Q: What does HSE06 hybrid DFT give for AgBr6PtRb (P312)?
A: The theoretical bandgap is 2.09 eV.

Q: What does HSE06 hybrid DFT give for FeO4Rb2Tl (I-4)?
A: The theoretical bandgap is 2.64 eV.

Measurements on Cl2Hg3Se2 (I213) find a band gap of 3.2 eV (diffuse reflectance).
Q: What does HSE06 hybrid DFT give for Cl2Hg3Se2 (I213)?
A: The theoretical bandgap is 2.89 eV.

Q: What does HSE06 hybrid DFT give for AlNaP2S6 (Fdd2)?
A: The theoretical bandgap is 3.71 eV.